Simulation summary

| crystal | symmetry | system | observed | theory | remark | result |
|---|---|---|---|---|---|---|
| CaLaNi2Si4 | Amm2 | at 2 GPa | - | vdW-DF-cx | - | density of states N(E) averaged over approximately E_F ± 0.2 eV 0.420 states/eV per atom |
| BaB2ZrS3O3 | P1 | - | - | PBEsol | doubtful | harmonic mean of the directional hole effective masses 1.132 m₀ |
| MgZr3 | I4/mmm | (001)-plane biaxial strain: -0.75% | - | r2SCAN | - | lowest optical phonon frequency at Γ (imaginary shown as negative) 101.9 cm^-1 |
| L12 CrPd3 | - | - | - | WC | - | density of states N(E) averaged over approximately E_F ± 0.4 eV 1.196 states/eV per atom; maximum site-projected spin moment 2.977 μ_B |
| ordered Mg0.5Zn0.5O | C2/m | -2% [010] uniaxial strain | Mg0.5Zn0.5O (alloy, P63mc): band gap = 4.5 eV (film) | LDA | - | computed minimum direct band gap 2.483 eV |
| Sn2HfSiO6 | R3 | (0001)-plane biaxial strain: -3% | - | G0W0+BSE | - | first bright exciton energy E_X 4.361 eV; n_BSE(589 nm) 2.178 |
| Ti6Ga2C | P-62m | - | - | MACE-MPA-0 (machine-learned potential) | - | E_f -0.43 eV atom⁻¹ |
| AgPbTeF | P4/nmm | 6 GPa | - | HSE06 | - | computed minimum direct band gap 2.298 eV |
| CaZrN2 | R-3m | - | - | M06-SX | - | computed minimum direct band gap 2.440 eV |
| TiSn2S5Se | P3m1 | - | - | r2SCAN+D3(BJ) | - | volume per atom 22.3 Å³/atom |
| LuScNb2O8 | Cm | - | - | HSE06 | - | density 5.205 g/cm³; ⟨d_NN⟩ 1.937 Å; lattice constant a 13.09 Å; unit-cell parameter b 3.917 Å; unit-cell edge length c 6.937 Å; β (conventional cell) 106.7 deg |
| NaLiSeO4 | I-4 | - | - | PBEsol | - | isotropic shear modulus μ (Hill approximation) 9.98 GPa; Hill-averaged Young's modulus 27.16 GPa; elastic stiffness c11 49.77 GPa; elastic stiffness c12 28.14 GPa; elastic stiffness c13 27.31 GPa |
| BeCN2 | I-4m2 | - | - | mTASK | doubtful | harmonic mean of the directional hole effective masses 0.794 m₀ |
| TiSi3C4 | R3m | - | - | r2SCAN | - | E_f -0.29 eV atom⁻¹ |
| In2ZrF6 | C2/m | -1% [100] uniaxial strain | - | PBEsol | - | ΔE vs. the undeformed cell 0.152 meV per atom; uniaxial tensile stress (negative in compression) -0.271 GPa |
| TaMo6 | R-3m | +1% biaxial strain in the (0001) plane | - | r2SCAN+SOC | - | density of states N(E) averaged over approximately E_F ± 0.2 eV 0.483 states/eV per atom; ΔE vs. the undeformed cell 3.888 meV per atom; average in-plane stress (tensile positive) 3.886 GPa |
| CaPd2Pt2Ag | Imm2 | - | - | MS-B86bl | - | density of states N(E) averaged over approximately E_F ± 0.2 eV 0.575 states/eV per atom |
| BaLa2Ru | R3m | - | - | r2SCAN | without LO-TO splitting | top zone-centre optical mode 133 cm^-1 |
| Y2Ge2O7 | C2/m | (001)-plane biaxial strain: +2% | - | HSE06 | - | lattice constant a 7.114 Å; unit-cell parameter b 9.342 Å; unit-cell edge length c 4.863 Å; density 4.587 g/cm³; ⟨d_NN⟩ 1.843 Å; minimum first-shell coordination distance d_min of Ge 1.748 Å |
| SnCdS2 | R-3m | constrained to the SnHgS2 lattice | - | HSE06 | doubtful: it relaxed to a cell whose proportions differ from the given one's by over 8%; without LO-TO splitting | top zone-centre optical mode 349 cm^-1 |
| ordered Sn0.4Si0.5Ge0.1 | Imm2 | - | - | optB88-vdW | - | E_f 0.17 eV atom⁻¹ |
| GeO2 | Pa-3 | - | GeO2 (phase not stated): formation enthalpy = -580 kJ/mol, or -2.004 eV/atom (298 K) | HSE06 | - | E_f -1.45 eV atom⁻¹ |
| ZrTi2AlB | P4/mmm | - | - | HSE06 | - | volume per atom 16.7 Å³/atom |
| Y2ScInN4 | Cmmm | at 5 GPa | - | r2SCAN | - | lattice constant a 6.642 Å; unit-cell parameter b 9.441 Å; unit-cell edge length c 3.344 Å; density 6.234 g/cm³; ⟨d_NN⟩ 2.317 Å; minimum first-shell coordination distance d_min of Y 2.359 Å |